{"compound": "YAlO3", "space_group": "P3m1", "method": "SevenNet-l3i5 (machine-learned potential)", "incompressibility [GPa]": 84, "measured": "YAlO3 (Pnma): bulk modulus 204 GPa (room-temperature measured value quoted from Poirier)"}
{"compound": "LuAP", "space_group": "P63/mmc, no. 194", "system": "biaxially strained by -1.5% in the (10-10) plane, cell otherwise fixed", "method": "r2SCAN meta-GGA", "strain energy [meV atom⁻¹]": 8.482, "direction-averaged in-plane stress σip (positive for tension) [GPa]": -7.472}
{"compound": "Y2InGaN4", "space_group": "P4/mmm, no. 123", "method": "DFT (PBE)", "remark": "doubtful", "density of states within about 0.2 eV of the Fermi energy [states/eV per atom]": 0.062}
{"compound": "PbGeZr2O6", "space_group": "P4/mmm", "method": "SevenNet-l3i5 (machine-learned potential)", "remark": "without LO-TO splitting", "highest Γ-point phonon frequency [cm-1]": 791}
{"compound": "spinel cadmium indate", "space_group": "Fd-3m, no. 227", "method": "DFT (PBE)", "lowest optical-branch frequency at the BZ center (negative for an imaginary mode) [cm-1]": 83.04, "ne − no": 0.000}
{"compound": "Ta2HfC3", "space_group": "P-3m1, no. 164", "method": "LAK", "remark": "doubtful: it includes the strain energy of another functional's geometry", "formation energy per atom [eV atom⁻¹]": -0.84}
{"compound": "CuAu-ordered In0.5Ga0.5Sb", "system": "+2.4% [100] uniaxial strain", "method": "DFT (PBEsol)", "length of lattice vector c [Å]": 6.250, "theoretical density [g/cm3]": 5.572, "average nearest-neighbor distance ⟨dNN⟩ [Å]": 2.714, "shortest Sb–X distance (X in the first shell) [Å]": 2.677, "longest Sb–neighbour distance in the first coordination sphere [Å]": 2.815, "average transverse strain [%]": -0.649}
{"compound": "Sn2Ge5Te7", "space_group": "C2/m", "method": "PET-OMAD-S (machine-learned potential)", "incompressibility [GPa]": 47}
{"compound": "HfSi5N8", "space_group": "R-3m, no. 166", "method": "PET-OMat-S (machine-learned potential)", "incompressibility [GPa]": 248}
{"compound": "Sn3CuAu2", "space_group": "C2/m, no. 12", "system": "-3.6% equibiaxial strain in (100)", "method": "r2SCAN meta-GGA", "a [Å]": 13.60, "lattice parameter b [Å]": 4.153, "length of lattice vector c [Å]": 8.831, "theoretical density [g/cm3]": 10.84, "average nearest-neighbor distance ⟨dNN⟩ [Å]": 2.662, "shortest Au–X distance (X in the first shell) [Å]": 2.631}
{"compound": "Al2In2Na3K", "space_group": "P-4m2, no. 115", "system": "+1% [110] uniaxial strain", "method": "PBE+D3", "density of states within about 0.2 eV of the Fermi energy [states/eV per atom]": 0.201}
{"compound": "NiCoSi4", "space_group": "R-3m, no. 166", "method": "CHGNet 0.3.0 (machine-learned potential)", "mean atomic volume [Å^3/atom]": 13.0}
{"compound": "iron dioxide", "space_group": "Fd-3m, no. 227", "method": "DFT (PBE)", "density of states within about 0.4 eV of the Fermi energy [states/eV per atom]": 0.689, "electron spin polarization in an energy window around EF [%]": -99.63, "largest atomic spin magnetic moment [Bohr magnetons]": 1.798}
{"compound": "TiSSe", "space_group": "P3m1, no. 156", "method": "DFT-LDA", "remark": "without LO-TO splitting", "highest Γ-point phonon frequency [cm-1]": 362}
{"compound": "Sr2CrCoO6", "space_group": "P4/mmm", "method": "DFT (PBEsol)", "total magnetic moment per atom [Bohr magnetons per atom]": 0.30}
{"compound": "Nb5ZrN6", "space_group": "R32, no. 155", "system": "+1.5% equibiaxial strain in (10-10)", "method": "DFT (PBE)", "remark": "doubtful: the average over energy may be far from the value at the Fermi level itself, and can even change the other way", "density of states within about 0.4 eV of the Fermi energy [states/eV per atom]": 0.294}
{"compound": "V4SrO11", "space_group": "R-3m, no. 166", "method": "PBE+U", "total magnetic moment per atom [Bohr magnetons per atom]": 0.00}
{"compound": "SrLi4N2", "space_group": "I41/amd, no. 141", "system": "biaxially strained by -1.5% in the (001) plane, cell otherwise fixed", "method": "PBEsol+D3(BJ)", "direction-averaged hole mass mh (harmonic mean) [m₀]": 4.059}
{"compound": "BiSbSeTe2", "system": "sheet", "method": "revPBE", "formation energy per atom [eV atom⁻¹]": -0.26}
{"compound": "ordered Al0.75In0.25P", "space_group": "P-43m, no. 215", "system": "+0.5% equibiaxial strain in (001)", "method": "SevenNet-l3i5 (machine-learned potential)", "strain energy [meV atom⁻¹]": 0.364, "direction-averaged in-plane stress σip (positive for tension) [GPa]": 0.522}
{"compound": "Ca3Al2N4", "space_group": "C2/c", "system": "+2% uniaxial strain along [001]", "method": "PET-OMat-S (machine-learned potential)", "mean atomic volume [Å^3/atom]": 13.7, "measured": "unstrained Ca3Al2N4 (C2/c): volume 13.42 Å³/atom (293 K, diffraction)"}
{"compound": "PtFe7", "space_group": "Cmmm, no. 65", "method": "DFT (PBE)", "mean atomic volume [Å^3/atom]": 12.3}
{"compound": "Hf3Zr4Sn", "space_group": "Pmm2", "method": "RPBE", "remark": "doubtful: it includes the strain energy of another functional's geometry", "formation energy per atom [eV atom⁻¹]": -0.08}
{"compound": "HfGe3Si2N8", "space_group": "Pm, no. 6", "method": "DFT (PBE)", "mean atomic volume [Å^3/atom]": 12.7}
{"compound": "TiHf2N2O", "space_group": "I4/mmm, no. 139", "system": "under an applied pressure of 16 GPa", "method": "r2SCAN meta-GGA", "density of states within about 0.2 eV of the Fermi energy [states/eV per atom]": 0.427}
{"compound": "Zn2MgCd3O6", "space_group": "P31m, no. 157", "method": "r2SCAN meta-GGA", "formation energy per atom [eV atom⁻¹]": -1.56}
{"compound": "SnRb4O4", "space_group": "P-1, no. 2", "system": "+2% [100] uniaxial strain", "method": "DFT (PBE)", "calculated lowest direct band-gap energy E_dir [eV]": 2.234}
{"compound": "Cu2CoTi", "space_group": "P4mm, no. 99", "system": "+0.5% equibiaxial strain in (001)", "method": "EAM (force field)", "remark": "doubtful: it relaxed to a cell whose proportions differ from the given one's by over 8%", "strain energy [meV atom⁻¹]": 0.131, "direction-averaged in-plane stress σip (positive for tension) [GPa]": 0.325}
{"compound": "ScGeSbTe4", "space_group": "Cccm", "method": "DFT (PBE)", "theoretical density [g/cm3]": 5.720, "average nearest-neighbor distance ⟨dNN⟩ [Å]": 2.970, "a [Å]": 8.586, "lattice parameter b [Å]": 11.93, "length of lattice vector c [Å]": 8.496}
{"compound": "Mo2W2S7Se", "space_group": "P3m1, no. 156", "method": "GFN1-xTB (tight binding)", "calculated band gap [eV]": 1.06}
{"compound": "ordered Hf0.75Zr0.25O2", "space_group": "Pmm2, no. 25", "system": "+2.25% equibiaxial strain in (100)", "method": "GLLB-SC", "effective mass of electrons [m₀]": 1.28}
{"compound": "mawbyite (H2PbFe2As2O10)", "system": "ISPIN = 1", "method": "DFT (PBE)", "a [Å]": 9.147, "lattice parameter b [Å]": 6.057, "length of lattice vector c [Å]": 7.631, "theoretical density [g/cm3]": 5.468, "average nearest-neighbor distance ⟨dNN⟩ [Å]": 1.616, "measured": "H2PbFe2As2O10 (C2/m): a = 9.066, b = 6.286, c = 7.564 Å (X-ray structure refinement, on the paper's own axes); H2PbFe2As2O10 (carminite, Cccm): density 5.46 g/cm³ (X-ray density from cell)"}